## rhombohedral In3Ga2As4Sb (R3m), under 3 GPa
optPBE-vdW results
volume: 27 Å³/atom

## monoclinic Hg2Ge2N3As (C2)
PET-OMat-S (machine-learned potential) results
formation energy: 0.4 eV/atom

## triclinic Ag2Zn2AlGaTe6 (P1), under 3 GPa
PBEsol results
lowest optical phonon at the zone centre (negative if imaginary): 24.59 cm⁻¹

## rhombohedral MgCu4S3Te2 (R3m)
MACE-MPA-0 (machine-learned potential) results
shear modulus (Hill average): 11.73 GPa
Young's modulus (Hill average): 32.88 GPa
elastic constant C11: 69.28 GPa
elastic constant C12: 48.40 GPa
elastic constant C13: 40.60 GPa
elastic constant C33: 114.2 GPa

## tetragonal Cu5ZnSe (P4/mmm)
PBEsol results
lowest optical phonon at the zone centre (negative if imaginary): 100.2 cm⁻¹
resistivity from phonons at 300 K (in the basal plane): 15.76 μΩ cm
resistivity from phonons at 300 K (along c): 10.52 μΩ cm
electron-phonon coupling constant λ: 0.394
electrons' mean free path at 300 K: 9.196 nm

## rhombohedral In2Ga3Al2Sb7 (R3m)
PBEsol results
volume: 30 Å³/atom

## β-MoB2 (R-3m), at 2.5 GPa
PBEsol results
volume: 9 Å³/atom
expt.: MoB2 (P6/mmm) at ambient pressure: volume 8.14 Å³/atom (diffraction)

## TiSi5C6 (P3m1)
GFN1-xTB (tight binding) results
calculated smallest direct gap: 0.867 eV